Simulation summary

| formula | space group | system | method | remark | result | measured |
|---|---|---|---|---|---|---|
| NiCoPS3 | Pmn21 | double counting: following, kelvin: 600 | PBEsol+DMFT at 600 K, paramagnetic | - | PM-phase electronic gap within DMFT 0.0 eV; correlation-induced mass enhancement calculated with DMFT 1.7; DMFT electronic specific heat coefficient per formula unit 15.2 mJ/(mol K²); largest persistent on-site moment along one axis in the paramagnetic DMFT solution 0.5 μB; maximum DMFT instantaneous local moment √⟨m_z²⟩ 1.31 μB | - |
| BaMnO$_{2}$ | No. 123 | double counting: following, kelvin: 600 | PBEsol+DMFT at 600 K, paramagnetic | - | PM-phase electronic gap within DMFT 0.0 eV; largest persistent on-site moment along one axis in the paramagnetic DMFT solution 4.5 μB; maximum DMFT instantaneous local moment √⟨m_z²⟩ 4.60 μB | - |
| Ca4Fe3TaO12 | P-1 | double counting: following, kelvin: 600 | PBEsol+DMFT at 600 K, paramagnetic | - | PM-phase electronic gap within DMFT 0.9 eV; largest persistent on-site moment along one axis in the paramagnetic DMFT solution 4.6 μB; maximum DMFT instantaneous local moment √⟨m_z²⟩ 4.63 μB | - |
| MnFeTe$_{2}$ | No. 49 | double counting: following, kelvin: 600 | PBEsol+DMFT at 600 K, paramagnetic | - | PM-phase electronic gap within DMFT 1.2 eV; largest persistent on-site moment along one axis in the paramagnetic DMFT solution 4.7 μB; maximum DMFT instantaneous local moment √⟨m_z²⟩ 4.70 μB | - |
| Zn$_{2}$Fe$_{3}$O$_{8}$ | No. 166 | double counting: following, kelvin: 600 | PBEsol+DMFT at 600 K, paramagnetic | - | PM-phase electronic gap within DMFT 0.6 eV; largest persistent on-site moment along one axis in the paramagnetic DMFT solution 3.9 μB; maximum DMFT instantaneous local moment √⟨m_z²⟩ 3.99 μB | - |
| CsFeVSe$_{4}$ | No. 82 | double counting: following, kelvin: 600 | PBEsol+DMFT at 600 K, paramagnetic | - | PM-phase electronic gap within DMFT 0.6 eV; largest persistent on-site moment along one axis in the paramagnetic DMFT solution 3.7 μB; maximum DMFT instantaneous local moment √⟨m_z²⟩ 3.81 μB | - |
| Lu2Mn13O16 | C2/m | double counting: following, kelvin: 600 | PBEsol+DMFT at 600 K, paramagnetic | - | PM-phase electronic gap within DMFT 3.2 eV; largest persistent on-site moment along one axis in the paramagnetic DMFT solution 4.9 μB; maximum DMFT instantaneous local moment √⟨m_z²⟩ 4.87 μB | - |
| CaCrO3 | Pnma | double counting: following, kelvin: 600 | PBEsol+DMFT at 600 K, paramagnetic | - | PM-phase electronic gap within DMFT 0.0 eV; correlation-induced mass enhancement calculated with DMFT 3.4; DMFT electronic specific heat coefficient per formula unit 35.9 mJ/(mol K²); largest persistent on-site moment along one axis in the paramagnetic DMFT solution 1.8 μB; maximum DMFT instantaneous local moment √⟨m_z²⟩ 2.30 μB | - |
| CrO<sub>3</sub>Si | Pmma | double counting: following, kelvin: 600 | PBEsol+DMFT at 600 K, paramagnetic | - | PM-phase electronic gap within DMFT 3.7 eV; largest persistent on-site moment along one axis in the paramagnetic DMFT solution 3.9 μB; maximum DMFT instantaneous local moment √⟨m_z²⟩ 3.95 μB | - |
| RbVCl3 | P63/mmc | double counting: following, kelvin: 600 | PBEsol+DMFT at 600 K, paramagnetic | - | PM-phase electronic gap within DMFT 2.7 eV; largest persistent on-site moment along one axis in the paramagnetic DMFT solution 2.9 μB; maximum DMFT instantaneous local moment √⟨m_z²⟩ 3.02 μB | - |
| BaCo$_{2}$O$_{3}$ | No. 44 | double counting: following, kelvin: 600 | PBEsol+DMFT at 600 K, paramagnetic | - | PM-phase electronic gap within DMFT 3.2 eV; largest persistent on-site moment along one axis in the paramagnetic DMFT solution 2.9 μB; maximum DMFT instantaneous local moment √⟨m_z²⟩ 2.88 μB | - |
| AgMnTiI6 | P312 | double counting: following, kelvin: 600 | PBEsol+DMFT at 600 K, paramagnetic | - | PM-phase electronic gap within DMFT 0.5 eV; largest persistent on-site moment along one axis in the paramagnetic DMFT solution 4.8 μB; maximum DMFT instantaneous local moment √⟨m_z²⟩ 4.86 μB | - |
| FeCl2 | C2/m | double counting: following, kelvin: 600 | PBEsol+DMFT at 600 K, paramagnetic | - | PM-phase electronic gap within DMFT 3.9 eV; largest persistent on-site moment along one axis in the paramagnetic DMFT solution 3.9 μB; maximum DMFT instantaneous local moment √⟨m_z²⟩ 3.89 μB | - |
| scacchite (MnCl2) | R-3m | double counting: following, kelvin: 600 | PBEsol+DMFT at 600 K, paramagnetic | - | PM-phase electronic gap within DMFT 5.4 eV; largest persistent on-site moment along one axis in the paramagnetic DMFT solution 4.9 μB; maximum DMFT instantaneous local moment √⟨m_z²⟩ 4.88 μB | - |
| Ni$_{2}$PdBr$_{6}$ | No. 12 | double counting: following, kelvin: 600 | PBEsol+DMFT at 600 K, paramagnetic | - | PM-phase electronic gap within DMFT 0.9 eV; largest persistent on-site moment along one axis in the paramagnetic DMFT solution 1.9 μB; maximum DMFT instantaneous local moment √⟨m_z²⟩ 1.90 μB | - |
| KDy2NiO5 | Pnma | double counting: following, kelvin: 600 | PBEsol+DMFT at 600 K, paramagnetic | 4f levels left out; 4f moments left out | PM-phase electronic gap within DMFT 0.5 eV; largest persistent on-site moment along one axis in the paramagnetic DMFT solution 1.0 μB; maximum DMFT instantaneous local moment √⟨m_z²⟩ 1.34 μB | - |
| KBaRuO$_{4}$ | No. 129 | double counting: following, kelvin: 600 | PBEsol+DMFT at 600 K, paramagnetic | - | PM-phase electronic gap within DMFT 0.0 eV; largest persistent on-site moment along one axis in the paramagnetic DMFT solution 2.0 μB; maximum DMFT instantaneous local moment √⟨m_z²⟩ 2.43 μB | - |
| MnB$_{2}$O$_{4}$ | No. 40 | double counting: following, kelvin: 600 | PBEsol+DMFT at 600 K, paramagnetic | - | PM-phase electronic gap within DMFT 6.2 eV; largest persistent on-site moment along one axis in the paramagnetic DMFT solution 4.9 μB; maximum DMFT instantaneous local moment √⟨m_z²⟩ 4.89 μB | - |
| LiNiO2 | P21/c | double counting: following, kelvin: 600 | PBEsol+DMFT at 600 K, paramagnetic | - | PM-phase electronic gap within DMFT 0.0 eV; largest persistent on-site moment along one axis in the paramagnetic DMFT solution 1.0 μB; maximum DMFT instantaneous local moment √⟨m_z²⟩ 1.36 μB | LiNiO2 (R-3m): band gap 0.4 eV (powder) |
| Co3OF4 | Imm2 | double counting: following, kelvin: 600 | PBEsol+DMFT at 600 K, paramagnetic | - | PM-phase electronic gap within DMFT 4.8 eV; largest persistent on-site moment along one axis in the paramagnetic DMFT solution 2.9 μB; maximum DMFT instantaneous local moment √⟨m_z²⟩ 2.94 μB | - |
| La$_{2}$V$_{2}$O$_{3}$Se$_{2}$ | No. 139 | double counting: following, kelvin: 600 | PBEsol+DMFT at 600 K, paramagnetic | - | PM-phase electronic gap within DMFT 1.0 eV; largest persistent on-site moment along one axis in the paramagnetic DMFT solution 2.8 μB; maximum DMFT instantaneous local moment √⟨m_z²⟩ 2.95 μB | - |
| Ba2NiRuO6 | Fm-3m | double counting: following, kelvin: 600 | PBEsol+DMFT at 600 K, paramagnetic | - | PM-phase electronic gap within DMFT 0.0 eV; largest persistent on-site moment along one axis in the paramagnetic DMFT solution 1.8 μB; maximum DMFT instantaneous local moment √⟨m_z²⟩ 2.22 μB | - |
| Cr$_{2}$RhO$_{4}$ | No. 227 | double counting: following, kelvin: 600 | PBEsol+DMFT at 600 K, paramagnetic | - | PM-phase electronic gap within DMFT 2.1 eV; largest persistent on-site moment along one axis in the paramagnetic DMFT solution 2.9 μB; maximum DMFT instantaneous local moment √⟨m_z²⟩ 3.07 μB | - |
| franklinite (ZnFe$_{2}$O$_{4}$) | - | double counting: following, kelvin: 600 | PBEsol+DMFT at 600 K, paramagnetic | - | PM-phase electronic gap within DMFT 4.2 eV; largest persistent on-site moment along one axis in the paramagnetic DMFT solution 4.7 μB; maximum DMFT instantaneous local moment √⟨m_z²⟩ 4.75 μB | ZnFe2O4 (Fd-3m): band gap 1.9 eV (approximate value) |